Compound & Space group & System & expt. & Theory & Atomic volume [Å^3/atom] \\
\hline
SnSi2CGe2 & Cm & -1.2% biaxial strain in the (001) plane & - & DFT-PBE & 19.0 \\
hexagonal FeLuO₃ & P6₃cm, No. 185 & - & FeLuO3 (Pnma): volume = 10.94 Å³/atom (diffraction) & DFT-PBE & 12.0 \\
Ta2Nb3C5 & Immm & +0.75% uniaxial strain along [100] & - & PET-OMAD-S (machine-learned potential) & 11.0 \\
PbSi3 & Fmm2 & - & - & DFT-PBE & 26.4 \\
LuNi2B2C & I4/mmm & - & - & DFT-PBE & 10.6 \\
tetragonal HfO₆SnSr₂ & P4/m, No. 83 & uniaxial strain ε = +1.6% along [100] & - & SevenNet-0 (machine-learned potential) & 14.0 \\
Nb2TiVSi4 & Pmm2 & +2.4% uniaxial strain along [100] & - & DFT-PBEsol & 14.6 \\
SiGe & R-3m & - & - & WC & 21.7 \\